Relaxed structures from a DFT study of interstitial Ag in MgF2 (P42/mnm)

They can include metastable forms and reference structures, such as a clean host or a free molecule. Learned potentials proposed many of the starting structures, and made any amorphous part.

A periodic cell (AgF52Mg26, charge +1), relaxed in r2SCAN with forces of up to 0.19 eV/Å left:
79
Lattice="9.2388 0 -3.0447 0 4.6194 -9.1341 4.6194 9.2388 0" pbc="T T T"
Mg 6.901 7.112 -10.7
F 10.132 8.457 -10.667
F 8.185 10.007 -10.717
Mg 11.504 11.41 -10.739
F 10.323 13.028 -10.656
F 8.092 5.379 -10.489
Mg 9.424 4.601 -9.16
Mg 6.583 4.581 -9.128
Ag 3.644 4.825 -9.135
F 1.303 6.099 -9.092
F 10.506 6.163 -9.116
F 5.928 6.306 -9.137
F 3.173 7.827 -9.149
F 7.876 7.832 -9.136
Mg 4.544 9.229 -9.147
Mg 9.182 9.301 -9.126
F 5.859 10.648 -9.127
F 10.584 10.695 -9.131
F 7.923 11.933 -9.13
F 12.475 12.385 -9.148
F 8.067 5.383 -7.808
F 0.967 3.762 -7.67
F 5.703 3.784 -7.605
Mg 11.537 6.989 -7.608
Mg 2.244 7.087 -7.557
Mg 6.914 7.105 -7.564
F 5.524 8.431 -7.585
F 10.161 8.415 -7.608
F 3.641 10.096 -7.606
F 12.924 10.115 -7.575
Mg 6.876 11.434 -7.598
F 8.208 10 -7.537
Mg 11.524 11.404 -7.541
F 3.614 5.79 -7.187
F 3.222 3.212 -6.142
F 7.832 3.178 -6.103
Mg 4.637 4.643 -6.058
Mg 9.164 4.633 -6.111
F 6.039 6.065 -6.107
F 10.515 6.086 -6.145
F 7.904 7.78 -6.051
Mg 9.232 9.217 -6.062
Mg 4.596 9.262 -6.058
F 5.918 10.717 -6.056
F 3.136 7.983 -6.033
F 10.57 10.653 -6.049
Mg 2.315 2.322 -4.567
Mg 6.908 2.309 -4.565
F 0.894 3.764 -4.564
F 10.097 3.785 -4.593
F 8.242 5.502 -4.594
F 3.666 5.571 -4.561
Mg 11.506 6.932 -4.603
F 5.56 8.368 -4.568
F 10.172 8.36 -4.552
F 8.289 10.132 -4.602
F 12.907 10.116 -4.563
F 5.526 3.734 -4.547
Mg 6.918 6.947 -4.541
F 1.292 1.484 -3.073
F 7.892 3.164 -3.078
F 3.116 3.355 -3.11
Mg 9.181 4.639 -3.082
Mg 4.545 4.673 -3.065
F 5.932 6.07 -3.073
F 10.54 6.051 -3.099
Mg 13.802 9.232 -3.061
Mg 9.251 9.252 -3.066
F 6.047 1.429 -3.019
F 3.234 7.831 -3.025
F 7.877 7.798 -2.989
F 12.468 7.783 -3.04
Mg 4.639 9.23 -3.028
F 3.633 1.177 -1.944
Mg 2.214 2.425 -1.588
F 5.502 3.813 -1.562
F 3.609 5.515 -1.521
Mg 6.856 6.833 -1.532
F 5.593 8.377 -1.487

A periodic cell (AgF52Mg26, charge +3), relaxed in r2SCAN with forces of up to 0.11 eV/Å left:
79
Lattice="9.2388 0 -3.0447 0 4.6194 -9.1341 4.6194 9.2388 0" pbc="T T T"
Mg 6.92 7.102 -10.701
F 10.113 8.534 -10.708
Mg 11.498 11.373 -10.733
F 8.216 10.183 -10.614
F 10.302 13.043 -10.615
F 8.094 5.364 -10.475
F 12.521 12.345 -9.158
Mg 6.675 4.56 -9.141
Mg 9.447 4.551 -9.123
Ag 3.618 5.283 -9.134
F 1.267 6.129 -9.088
F 10.487 6.148 -9.088
F 5.88 6.25 -9.142
F 3.365 7.359 -9.144
F 7.872 7.839 -9.146
Mg 9.196 9.308 -9.118
Mg 4.716 9.353 -9.143
F 10.582 10.709 -9.13
F 6.014 10.796 -9.13
F 7.916 12.572 -9.131
F 8.067 5.369 -7.817
F 1.011 3.825 -7.668
F 5.681 3.81 -7.658
F 3.6 9.988 -7.669
Mg 11.55 6.96 -7.58
Mg 6.939 7.098 -7.574
F 5.564 8.449 -7.626
F 10.18 8.417 -7.632
F 12.87 10.044 -7.606
F 8.271 10.151 -7.607
Mg 6.921 11.539 -7.557
Mg 2.074 7.118 -7.483
Mg 11.525 11.39 -7.538
F 3.466 5.485 -7.254
F 5.963 6.082 -6.166
F 3.281 3.172 -6.086
F 7.832 3.169 -6.106
Mg 9.138 4.649 -6.111
F 10.522 6.06 -6.144
F 3.205 7.832 -6.096
F 7.886 7.82 -6.078
Mg 4.601 9.24 -6.076
Mg 9.232 9.246 -6.092
F 5.914 10.731 -6.092
Mg 4.738 4.534 -6.003
F 10.544 10.696 -6.038
Mg 2.324 2.281 -4.571
F 3.66 5.49 -4.6
F 8.167 5.509 -4.631
Mg 11.507 6.884 -4.604
Mg 6.872 6.958 -4.583
F 5.55 8.378 -4.579
F 10.239 8.364 -4.636
F 12.886 10.104 -4.554
Mg 6.916 2.296 -4.543
F 5.568 3.724 -4.471
F 0.939 3.752 -4.519
F 10.079 3.87 -4.54
F 8.305 10.098 -4.544
F 1.247 1.464 -3.105
F 7.892 3.193 -3.054
Mg 9.081 4.753 -3.07
F 5.905 6.095 -3.056
F 10.476 6.119 -3.098
F 7.911 7.767 -3.057
Mg 9.349 9.137 -3.13
F 5.999 1.424 -2.971
F 3.178 3.206 -3.019
Mg 4.543 4.65 -3.038
F 3.283 7.742 -3.013
F 12.476 7.734 -3.025
Mg 4.588 9.204 -3.045
Mg 13.749 9.211 -3.047
F 3.453 0.841 -1.879
Mg 2.016 2.441 -1.659
Mg 6.866 6.957 -1.596
F 5.541 3.827 -1.52
F 3.581 5.413 -1.452
F 5.607 8.454 -1.485

A periodic cell (AgF52Mg26, charge -1), relaxed in r2SCAN:
79
Lattice="9.2388 0 -3.0447 0 4.6194 -9.1341 4.6194 9.2388 0" pbc="T T T"
F 8.248 9.979 -10.786
F 8.309 5.509 -10.664
Mg 6.963 6.958 -10.676
F 10.258 12.99 -10.743
F 10.181 8.406 -10.593
Mg 11.6 11.555 -10.65
F 8.322 11.95 -9.316
Mg 4.768 4.575 -9.188
F 6.095 6.012 -9.173
Mg 9.208 4.603 -9.137
F 10.588 6.075 -9.082
F 3.195 7.891 -9.149
F 7.834 7.85 -9.123
Mg 4.63 9.236 -9.139
Mg 9.184 9.32 -9.147
F 6.05 10.595 -9.15
F 10.669 10.628 -9.132
F 12.316 12.533 -9.053
Ag 2.338 4.63 -8.436
F 5.531 3.739 -7.562
F 8.327 5.548 -7.623
Mg 6.902 6.915 -7.593
Mg 11.516 6.961 -7.603
Mg 2.34 7.053 -7.557
F 5.552 8.356 -7.601
F 10.127 8.365 -7.613
F 3.716 10.127 -7.608
F 12.966 10.186 -7.608
Mg 6.908 11.455 -7.563
Mg 11.517 11.544 -7.591
F 8.277 10.071 -7.549
F 4.133 6.02 -7.381
F 5.096 12.515 -7.432
F 7.835 3.226 -6.084
Mg 4.626 4.666 -6.069
Mg 9.211 4.653 -6.118
F 10.602 6.058 -6.115
F 7.843 7.826 -6.071
Mg 4.626 9.241 -6.075
Mg 9.23 9.216 -6.081
F 10.601 10.645 -6.096
F 3.264 3.171 -6.008
F 6.171 5.94 -6.002
F 3.16 7.962 -6.002
F 6.071 10.549 -6.007
F 10.248 3.847 -4.693
F 12.844 10.091 -4.661
Mg 6.908 2.316 -4.591
F 0.896 3.7 -4.566
F 5.521 3.713 -4.553
Mg 11.52 6.894 -4.58
F 5.522 8.291 -4.574
F 10.14 8.309 -4.583
F 8.342 10.135 -4.555
Mg 2.313 2.301 -4.534
F 8.376 5.533 -4.544
F 3.695 5.555 -4.544
Mg 6.972 6.92 -4.535
F 6.05 1.406 -3.071
F 3.231 3.227 -3.052
F 7.838 3.2 -3.101
Mg 9.306 4.529 -3.082
F 6.019 6.011 -3.054
F 3.188 7.835 -3.055
F 12.403 7.833 -3.109
Mg 4.607 9.216 -3.076
Mg 9.273 9.244 -3.067
Mg 13.741 9.255 -3.111
F 1.401 1.377 -3.037
Mg 4.62 4.627 -3.047
F 10.655 5.998 -3.024
F 7.859 7.848 -3.036
F 3.821 0.996 -1.608
F 5.448 8.241 -1.609
Mg 2.304 2.325 -1.526
F 5.531 3.705 -1.53
F 3.711 5.528 -1.528
Mg 6.968 6.889 -1.529
F 0.944 1.869 -0.189

A periodic cell (AgF52Mg26, atomic moments summing to 0.6 μB), relaxed in r2SCAN with forces of up to 0.12 eV/Å left:
79
Lattice="9.2388 0 -3.0447 0 4.6194 -9.1341 4.6194 9.2388 0" pbc="T T T"
F 8.309 5.519 -10.652
Mg 6.959 6.973 -10.673
F 8.266 10.035 -10.735
Mg 11.577 11.524 -10.657
F 10.245 12.972 -10.747
F 10.164 8.405 -10.625
F 8.208 12.099 -9.266
Mg 4.841 4.577 -9.188
F 6.104 6.03 -9.159
F 3.2 7.875 -9.154
F 6.041 10.607 -9.15
Mg 9.2 4.612 -9.122
F 10.634 6.037 -9.149
F 7.845 7.855 -9.13
Mg 4.626 9.237 -9.142
Mg 9.21 9.283 -9.14
F 10.638 10.643 -9.132
F 12.349 12.508 -9.09
Ag 2.336 4.618 -8.423
F 5.541 3.729 -7.57
F 8.338 5.555 -7.619
Mg 6.934 6.942 -7.597
Mg 11.531 6.934 -7.602
Mg 2.34 7.107 -7.56
F 5.54 8.345 -7.606
F 10.142 8.335 -7.621
F 3.724 10.128 -7.601
F 8.309 10.072 -7.57
F 12.967 10.173 -7.606
Mg 6.904 11.385 -7.561
Mg 11.537 11.533 -7.595
F 4.027 5.897 -7.468
F 5.21 12.615 -7.49
F 3.22 3.211 -6.087
F 7.827 3.229 -6.087
Mg 9.213 4.639 -6.107
Mg 4.648 4.651 -6.064
F 10.613 6.033 -6.113
F 7.847 7.841 -6.074
Mg 4.631 9.232 -6.066
Mg 9.254 9.213 -6.079
F 10.607 10.647 -6.098
F 6.122 5.981 -6.043
F 3.181 7.933 -6.01
F 6.06 10.558 -6.013
F 12.849 10.108 -4.654
Mg 6.899 2.32 -4.587
F 0.897 3.702 -4.571
F 5.516 3.713 -4.553
F 10.205 3.799 -4.648
F 3.698 5.538 -4.561
F 8.351 5.54 -4.556
Mg 6.959 6.933 -4.551
Mg 11.516 6.891 -4.581
F 5.526 8.299 -4.561
F 10.142 8.313 -4.569
F 8.348 10.16 -4.565
Mg 2.316 2.316 -4.549
F 3.236 3.222 -3.054
F 7.855 3.196 -3.091
Mg 9.266 4.579 -3.078
F 6.006 6.027 -3.056
F 12.409 7.808 -3.089
Mg 4.619 9.22 -3.063
Mg 9.249 9.251 -3.063
Mg 13.67 9.262 -3.103
F 1.412 1.383 -3.038
F 6.035 1.41 -3.049
Mg 4.615 4.634 -3.044
F 10.644 5.994 -3.033
F 3.213 7.821 -3.042
F 7.842 7.856 -3.034
F 3.764 0.933 -1.519
Mg 2.307 2.344 -1.545
F 5.532 3.714 -1.53
F 3.706 5.524 -1.523
Mg 6.947 6.885 -1.545
F 5.502 8.312 -1.523
F 1.05 1.735 -0.134

A periodic cell (AgF52Mg26, charge +2, atomic moments summing to 1 μB), relaxed in r2SCAN with forces of up to 0.11 eV/Å left:
79
Lattice="9.2388 0 -3.0447 0 4.6194 -9.1341 4.6194 9.2388 0" pbc="T T T"
Mg 6.917 7.106 -10.705
F 10.134 8.489 -10.695
Mg 11.502 11.394 -10.735
F 8.216 10.117 -10.641
F 10.309 13.05 -10.619
F 8.09 5.377 -10.476
F 12.516 12.356 -9.15
Mg 6.672 4.567 -9.137
Mg 9.452 4.586 -9.139
Ag 3.739 5.178 -9.132
F 1.322 6.084 -9.094
F 10.479 6.186 -9.1
F 5.893 6.265 -9.137
F 3.297 7.603 -9.147
F 7.871 7.827 -9.137
Mg 4.6 9.243 -9.143
Mg 9.203 9.289 -9.127
F 5.931 10.689 -9.131
F 10.579 10.707 -9.134
F 7.817 12.386 -9.135
F 8.068 5.376 -7.812
F 0.968 3.789 -7.662
F 5.688 3.814 -7.648
Mg 11.546 6.973 -7.59
Mg 6.931 7.1 -7.559
F 5.542 8.426 -7.601
F 10.176 8.423 -7.617
F 3.607 10.03 -7.638
F 8.253 10.102 -7.604
F 12.885 10.074 -7.596
Mg 6.897 11.505 -7.601
Mg 2.177 7.094 -7.523
Mg 11.518 11.399 -7.543
F 3.485 5.57 -7.184
F 3.26 3.169 -6.109
F 7.833 3.17 -6.109
Mg 9.163 4.629 -6.103
F 5.987 6.073 -6.139
F 10.516 6.074 -6.142
F 7.896 7.802 -6.064
F 3.19 7.889 -6.062
Mg 9.224 9.245 -6.09
Mg 4.601 9.253 -6.069
F 5.917 10.724 -6.087
Mg 4.678 4.574 -6.013
F 10.551 10.688 -6.043
Mg 2.316 2.292 -4.575
F 10.102 3.825 -4.554
F 3.659 5.523 -4.56
F 8.2 5.495 -4.618
Mg 6.89 6.947 -4.558
Mg 11.509 6.91 -4.604
F 5.56 8.379 -4.571
F 10.211 8.369 -4.609
F 8.288 10.103 -4.587
F 12.89 10.113 -4.551
Mg 6.911 2.303 -4.55
F 5.558 3.734 -4.502
F 0.932 3.77 -4.541
F 1.242 1.502 -3.093
F 7.896 3.184 -3.062
F 3.169 3.257 -3.068
Mg 9.13 4.708 -3.07
F 5.925 6.08 -3.052
F 10.501 6.098 -3.098
Mg 9.294 9.177 -3.115
Mg 13.785 9.214 -3.06
F 6.009 1.428 -2.988
Mg 4.549 4.661 -3.041
F 3.258 7.788 -3.02
F 7.906 7.755 -3.033
F 12.465 7.764 -3.03
Mg 4.608 9.226 -3.039
F 3.487 0.936 -1.948
Mg 2.132 2.424 -1.624
F 5.523 3.805 -1.54
F 3.584 5.454 -1.483
Mg 6.863 6.915 -1.545
F 5.578 8.411 -1.506

A periodic cell (AgF52Mg26, charge +3), relaxed in r2SCAN with forces of up to 0.19 eV/Å left:
79
Lattice="9.2388 0 -3.0447 0 4.6194 -9.1341 4.6194 9.2388 0" pbc="T T T"
F 8.337 5.704 -10.695
Mg 11.584 11.602 -10.665
F 10.113 8.32 -10.608
F 8.373 10.174 -10.561
F 10.14 12.939 -10.642
Mg 7.068 7.143 -10.471
F 7.831 3.448 -9.219
Mg 9.238 4.81 -9.17
F 3.188 7.884 -9.151
Mg 4.607 4.633 -9.126
Mg 0.039 4.675 -9.127
F 1.447 6.021 -9.126
F 6.092 6.002 -9.147
F 10.712 6.069 -9.096
Mg 4.591 9.247 -9.124
F 6.056 10.582 -9.065
F 10.721 10.674 -9.114
F 7.814 12.468 -9.105
Mg 9.354 9.264 -9.049
F 7.832 7.979 -8.92
Mg 11.688 11.739 -7.767
F 5.495 3.667 -7.59
F 0.894 3.812 -7.581
F 3.736 5.564 -7.609
Mg 2.325 6.971 -7.624
Mg 6.72 6.951 -7.574
F 5.404 8.32 -7.607
F 3.732 10.242 -7.629
F 13.047 10.316 -7.622
Mg 6.837 11.643 -7.601
F 10.141 8.209 -7.527
F 8.467 5.832 -7.422
F 8.463 10.28 -7.361
F 11.05 10.584 -6.312
F 7.839 3.369 -6.153
Mg 9.344 4.518 -6.052
Mg 4.574 4.619 -6.105
F 6.001 5.938 -6.067
F 10.729 6.003 -6.078
Mg 9.248 7.23 -6.139
F 3.196 7.944 -6.118
F 12.409 7.909 -6.052
Mg 4.596 9.307 -6.103
F 5.982 10.692 -6.115
F 3.202 3.178 -5.993
F 7.544 7.919 -6.029
Ag 9.331 10.354 -5.572
F 8.471 5.754 -4.722
Mg 7.175 2.503 -4.58
F 5.531 3.603 -4.645
F 0.804 3.808 -4.629
Mg 2.507 6.972 -4.614
F 9.989 8.102 -4.581
F 8.349 0.997 -4.523
Mg 2.048 2.391 -4.537
F 10.084 3.698 -4.488
F 3.787 5.528 -4.544
Mg 6.704 6.895 -4.507
Mg 11.721 6.938 -4.495
F 5.375 8.307 -4.534
F 7.848 10.001 -4.417
F 5.667 1.24 -3.795
F 3.136 3.228 -3.093
F 1.301 1.475 -2.978
F 7.776 3.345 -2.984
Mg 4.618 4.53 -3.043
Mg 9.286 4.706 -2.964
F 6.052 5.864 -3.003
F 10.7 6.043 -3.047
F 7.713 7.736 -3.026
F 12.441 7.962 -3.026
Mg 9.111 8.998 -2.962
Mg 4.588 9.277 -3.015
F 3.747 0.911 -1.568
Mg 2.329 2.308 -1.495
F 5.487 3.603 -1.522
F 3.778 5.527 -1.54
Mg 6.876 6.87 -1.462
F 5.48 8.298 -1.514

A periodic cell (AgF52Mg26, charge +1), relaxed in r2SCAN:
79
Lattice="9.2388 0 -3.0447 0 4.6194 -9.1341 4.6194 9.2388 0" pbc="T T T"
F 8.403 10.143 -10.683
F 8.334 5.619 -10.577
Mg 6.918 6.965 -10.648
F 10.141 8.316 -10.647
Mg 11.466 11.573 -10.633
F 10.033 12.934 -10.637
F 12.437 12.453 -9.156
Mg 9.231 4.597 -9.136
Mg 4.594 4.67 -9.127
F 10.642 5.991 -9.141
F 1.369 6.119 -9.133
F 5.972 6.08 -9.141
F 3.217 7.776 -9.125
F 7.796 7.878 -9.114
Mg 4.679 8.984 -9.074
Mg 9.243 9.224 -9.12
F 6.271 10.397 -9.093
F 10.642 10.62 -9.135
F 7.83 12.48 -9.106
F 3.751 10.186 -7.724
F 5.46 12.926 -7.726
F 5.508 3.729 -7.629
F 3.691 5.545 -7.603
F 8.286 5.492 -7.639
Mg 2.296 6.932 -7.591
Mg 6.943 6.902 -7.595
Mg 11.542 6.939 -7.633
F 10.154 8.335 -7.595
F 8.375 10.193 -7.608
F 12.905 10.154 -7.626
Mg 6.965 11.559 -7.591
Mg 11.507 11.557 -7.612
F 5.511 8.259 -7.515
F 10.519 6.036 -6.193
F 7.802 3.215 -6.097
F 3.188 3.26 -6.088
Mg 4.609 4.634 -6.101
Mg 9.176 4.595 -6.113
F 6.025 5.999 -6.075
F 7.827 7.84 -6.095
F 3.19 7.881 -6.094
Mg 4.594 9.271 -6.084
Mg 9.2 9.264 -6.102
F 10.613 10.647 -6.085
F 5.994 10.66 -6.12
Mg 2.283 2.319 -4.586
Mg 6.886 2.326 -4.58
F 0.882 3.701 -4.582
F 5.528 3.741 -4.577
F 10.147 3.738 -4.599
F 8.315 5.532 -4.55
F 3.711 5.562 -4.575
Mg 6.898 6.939 -4.579
Mg 11.253 6.88 -4.641
F 5.492 8.338 -4.561
F 10.067 8.364 -4.583
F 8.299 10.177 -4.585
F 12.923 10.177 -4.604
F 1.351 1.454 -3.078
F 3.234 3.175 -3.091
F 7.841 3.2 -3.055
Mg 4.583 4.6 -3.092
Mg 9.248 4.575 -3.056
F 7.869 7.86 -3.122
Mg 4.596 9.292 -3.077
Mg 9.22 9.303 -3.053
Mg 9.17 0.258 -3.009
F 6.02 1.42 -3.033
F 10.615 6.025 -3.029
F 12.18 8.126 -2.963
F 5.97 6.09 -2.94
F 3.221 7.788 -2.948
Mg 2.293 2.331 -1.56
F 5.506 3.723 -1.564
F 3.399 5.291 -1.627
Mg 7.168 6.981 -1.566
F 5.737 8.582 -1.565
F 3.673 0.926 -1.528
Ag 4.566 6.911 -0.747

A periodic cell (AgF52Mg26, charge -1), relaxed in r2SCAN with forces of up to 0.20 eV/Å left:
79
Lattice="9.2388 0 -3.0447 0 4.6194 -9.1341 4.6194 9.2388 0" pbc="T T T"
F 9.887 7.885 -10.848
F 8.319 10.122 -10.68
Mg 11.691 11.677 -10.746
F 8.322 5.508 -10.634
Mg 6.948 6.922 -10.634
F 10.19 12.945 -10.648
Ag 11.353 9.444 -9.688
F 1.508 5.899 -9.164
F 6.201 10.542 -9.188
Mg 4.676 4.512 -9.059
Mg 0.037 4.641 -9.114
Mg 9.217 4.622 -9.075
F 6.015 6.012 -9.113
F 10.645 5.973 -9.085
F 3.258 7.833 -9.089
F 7.762 7.835 -9.077
Mg 4.69 9.241 -9.115
F 7.714 12.549 -9.099
F 12.402 12.523 -9.091
Mg 8.947 9.378 -8.948
F 9.743 11.136 -8.524
F 4.179 10.546 -7.789
F 0.879 3.719 -7.564
F 3.702 5.456 -7.603
F 8.321 5.536 -7.559
Mg 2.32 6.82 -7.599
Mg 11.514 6.906 -7.57
Mg 6.866 11.541 -7.562
Mg 11.451 11.528 -7.602
Mg 6.889 6.899 -7.544
F 5.526 8.338 -7.546
F 10.019 8.26 -7.506
F 5.698 3.95 -7.445
F 13.038 10.241 -7.446
F 7.982 9.942 -7.342
F 3.236 3.217 -6.065
F 10.624 6.002 -6.05
F 7.831 3.21 -6.049
Mg 9.216 4.599 -6.04
Mg 4.594 4.668 -6.017
F 5.972 6.073 -5.981
F 3.473 7.501 -5.976
F 7.845 7.758 -5.995
Mg 9.191 9.214 -5.997
Mg 4.685 9.292 -6.009
F 10.609 10.607 -6.01
F 5.997 10.72 -5.948
Mg 6.919 2.312 -4.553
Mg 11.559 6.937 -4.593
F 8.372 0.957 -4.52
Mg 2.336 2.345 -4.499
F 0.923 3.733 -4.51
F 5.509 3.705 -4.529
F 10.171 3.679 -4.549
F 3.648 5.449 -4.452
F 8.319 5.5 -4.52
Mg 6.935 6.919 -4.5
F 10.143 8.328 -4.524
F 5.589 8.377 -4.485
F 8.326 10.153 -4.481
F 7.747 3.256 -3.058
F 10.638 6.058 -3.133
F 12.449 7.952 -3.145
F 1.459 1.395 -2.973
F 6.036 1.386 -3.02
F 3.255 3.209 -2.978
Mg 4.646 4.607 -2.995
Mg 9.263 4.583 -3.011
F 6.017 6.026 -3.005
F 7.866 7.84 -3.003
F 3.214 7.859 -3.046
Mg 9.261 9.242 -2.993
Mg 4.646 9.259 -2.98
F 3.772 0.894 -1.467
Mg 2.366 2.293 -1.474
F 5.529 3.679 -1.498
F 3.744 5.543 -1.495
Mg 6.964 6.949 -1.506
F 5.512 8.291 -1.501

A periodic cell (AgF52Mg26, charge -1), relaxed in r2SCAN with forces of up to 0.10 eV/Å left:
79
Lattice="9.2388 0 -3.0447 0 4.6194 -9.1341 4.6194 9.2388 0" pbc="T T T"
F 8.257 9.995 -10.823
Mg 6.953 6.979 -10.673
F 10.205 12.974 -10.675
F 8.294 5.526 -10.623
Mg 11.553 11.521 -10.643
F 10.208 8.471 -10.523
Ag 2.357 4.572 -9.221
F 10.652 5.996 -9.163
Mg 4.843 4.644 -9.104
Mg 9.219 4.609 -9.127
F 6.146 6.051 -9.117
F 3.202 7.905 -9.133
F 7.841 7.898 -9.139
Mg 4.63 9.241 -9.136
Mg 9.15 9.416 -9.12
F 6.05 10.578 -9.135
F 10.717 10.622 -9.094
F 8.383 11.702 -9.108
F 12.375 12.511 -9.091
Mg 11.512 6.962 -7.65
F 8.359 5.568 -7.621
Mg 2.293 7.001 -7.611
Mg 6.975 6.98 -7.585
F 5.544 8.335 -7.6
F 10.116 8.352 -7.635
F 3.74 10.163 -7.611
F 12.99 10.176 -7.611
Mg 6.948 11.51 -7.61
Mg 11.569 11.544 -7.59
F 5.592 3.745 -7.533
F 3.972 5.812 -7.478
F 5.265 12.709 -7.501
F 8.215 9.993 -7.442
F 7.857 3.234 -6.086
F 3.217 3.257 -6.094
Mg 4.639 4.671 -6.06
Mg 9.234 4.66 -6.112
F 10.622 6.055 -6.132
F 3.202 7.902 -6.063
F 12.362 7.883 -6.142
Mg 4.634 9.242 -6.088
Mg 9.273 9.198 -6.057
F 10.64 10.635 -6.099
F 6.125 5.995 -6.048
F 7.888 7.8 -6.032
F 6.041 10.611 -6.046
F 10.247 3.825 -4.693
Mg 2.32 2.315 -4.571
Mg 6.933 2.323 -4.595
F 0.89 3.701 -4.57
F 5.513 3.697 -4.566
F 8.376 5.515 -4.55
F 3.717 5.578 -4.555
Mg 11.54 6.907 -4.591
F 5.541 8.299 -4.586
F 12.919 10.133 -4.644
F 8.37 10.171 -4.56
Mg 6.977 6.908 -4.533
F 10.149 8.306 -4.547
F 6.14 1.357 -3.092
F 7.828 3.215 -3.096
F 3.197 3.285 -3.1
Mg 9.33 4.495 -3.064
Mg 4.618 4.636 -3.051
F 6.046 5.976 -3.078
F 12.358 7.841 -3.053
Mg 4.617 9.2 -3.077
Mg 13.675 9.25 -3.059
F 1.428 1.371 -3.042
F 10.186 1.998 -3.037
F 10.658 5.987 -3.042
F 7.857 7.862 -3.03
Mg 9.279 9.266 -3.042
F 4.024 1.229 -1.662
F 5.247 8.053 -1.656
Mg 2.328 2.356 -1.536
F 5.525 3.714 -1.538
F 3.711 5.534 -1.531
Mg 6.97 6.861 -1.522

A periodic cell (AgF52Mg26, charge +3), relaxed in r2SCAN with forces of up to 0.14 eV/Å left:
79
Lattice="9.2388 0 -3.0447 0 4.6194 -9.1341 4.6194 9.2388 0" pbc="T T T"
F 10.187 12.926 -10.788
F 8.312 5.482 -10.669
Mg 11.657 11.505 -10.657
Mg 7.034 6.972 -10.632
F 10.344 8.273 -10.513
F 8.323 9.69 -10.418
F 7.991 12.297 -9.38
Mg 9.296 4.59 -9.211
Mg 4.757 4.656 -9.178
F 6.074 6.063 -9.159
F 3.245 7.763 -9.154
F 10.617 10.649 -9.184
F 5.869 10.651 -9.216
F 12.515 12.425 -9.184
F 10.681 5.986 -9.132
F 1.334 6.197 -9.149
F 8.02 7.718 -9.071
Mg 4.683 9.021 -9.077
Mg 9.472 9.061 -8.941
F 5.602 12.968 -7.755
F 5.575 3.704 -7.685
F 3.72 5.412 -7.692
F 3.717 10.047 -7.669
F 12.877 10.134 -7.667
Mg 6.925 11.453 -7.695
F 8.372 5.437 -7.631
Mg 2.422 6.835 -7.582
Mg 7.018 6.856 -7.597
F 5.619 8.265 -7.565
F 8.354 10.049 -7.638
Mg 11.547 11.559 -7.642
F 10.336 8.284 -7.423
Mg 9.372 4.46 -6.285
F 3.267 3.135 -6.214
F 6.014 10.603 -6.162
F 7.902 3.22 -6.105
Mg 4.63 4.54 -6.148
F 6.042 5.949 -6.101
F 10.591 5.979 -6.094
F 3.326 7.733 -6.054
Mg 4.609 9.233 -6.115
Mg 9.249 9.233 -6.059
F 10.647 10.655 -6.102
F 7.892 7.741 -6.012
Mg 2.342 2.277 -4.673
F 1.01 3.669 -4.721
F 10.209 3.773 -4.666
Mg 6.963 2.334 -4.609
F 5.618 3.726 -4.618
F 3.722 5.41 -4.577
Mg 2.397 6.826 -4.556
Mg 6.704 6.996 -4.638
F 12.891 10.141 -4.581
F 8.373 10.189 -4.605
Mg 11.319 6.843 -4.55
F 10.142 8.348 -4.487
F 5.46 8.406 -4.541
F 8.208 5.848 -3.792
F 12.657 7.657 -3.219
F 7.705 8.277 -3.156
F 1.367 1.494 -3.106
F 3.266 3.123 -3.092
F 7.97 3.176 -3.073
Mg 4.642 4.44 -3.118
Mg 4.576 9.411 -3.092
Mg 9.347 9.484 -3.074
Mg 9.26 0.17 -3.048
F 6.091 1.531 -3.035
Mg 9.523 4.274 -2.97
F 10.602 5.953 -2.953
F 5.789 6.144 -3.014
F 3.422 7.645 -2.842
Ag 8.061 6.78 -2.022
Mg 2.35 2.268 -1.572
F 3.772 0.916 -1.501
F 5.618 3.738 -1.545
F 3.657 5.396 -1.521
Mg 4.85 6.889 -1.48
F 5.594 8.581 -1.538

A periodic cell (AgF52Mg26, charge +1), relaxed in r2SCAN with forces of up to 0.12 eV/Å left:
79
Lattice="9.2388 0 -3.0447 0 4.6194 -9.1341 4.6194 9.2388 0" pbc="T T T"
F 10.157 8.348 -10.686
Mg 11.575 11.543 -10.654
F 8.395 5.5 -10.64
Mg 7.185 6.969 -10.62
F 8.317 10.14 -10.639
F 10.163 12.939 -10.633
F 5.992 6.077 -9.246
F 3.234 7.782 -9.249
Mg 4.626 4.573 -9.106
Mg 9.266 4.602 -9.134
F 10.644 6.024 -9.135
F 7.918 7.843 -9.072
Mg 4.635 9.267 -9.112
Mg 9.28 9.271 -9.129
F 5.996 10.68 -9.11
F 10.656 10.657 -9.138
F 7.881 12.4 -9.102
F 12.468 12.458 -9.149
Mg 4.618 13.802 -9.132
F 1.334 6.013 -9.045
F 5.559 3.717 -7.605
F 3.732 5.537 -7.626
F 8.313 5.543 -7.645
Mg 2.325 6.933 -7.603
Mg 6.921 6.935 -7.615
Mg 11.529 6.968 -7.636
F 5.509 8.308 -7.628
F 10.176 8.373 -7.606
F 3.698 10.131 -7.62
F 12.959 10.145 -7.609
F 8.344 10.163 -7.609
Mg 6.94 11.541 -7.607
Mg 11.574 11.551 -7.62
F 5.541 12.92 -7.607
F 3.231 3.213 -6.077
F 7.823 3.257 -6.103
Mg 4.632 4.604 -6.102
Mg 9.219 4.655 -6.118
F 6.037 5.996 -6.105
F 10.664 6 -6.123
F 3.205 7.873 -6.112
F 7.826 7.88 -6.101
Mg 4.62 9.239 -6.094
Mg 9.238 9.273 -6.108
F 6.045 10.606 -6.098
F 10.651 10.659 -6.077
F 3.733 5.62 -4.664
F 10.152 8.269 -4.668
F 8.433 0.947 -4.598
Mg 2.267 2.32 -4.601
Mg 7 2.314 -4.602
F 0.844 3.676 -4.58
F 10.059 3.736 -4.557
F 8.318 5.557 -4.591
Mg 6.927 6.942 -4.606
Mg 11.553 6.904 -4.592
F 5.539 8.332 -4.59
F 5.482 3.683 -4.469
F 8.399 10.182 -4.465
F 6.306 1.169 -3.1
F 1.407 1.394 -3.083
F 7.86 3.236 -3.071
F 2.969 3.503 -3.128
Mg 4.571 4.868 -3.105
F 6.014 6.105 -3.064
F 10.616 6.063 -3.051
F 7.865 7.749 -3.065
F 12.438 7.835 -3.07
Mg 9.31 8.982 -3.1
Mg 4.633 9.206 -3.065
Mg 9.215 4.684 -3.045
F 3.256 7.799 -3.049
Ag 4.582 2.29 -2.296
F 3.449 0.639 -1.458
Mg 2.023 2.261 -1.468
F 5.775 3.944 -1.485
F 3.717 5.531 -1.494
Mg 6.937 6.93 -1.497
F 5.554 8.333 -1.525
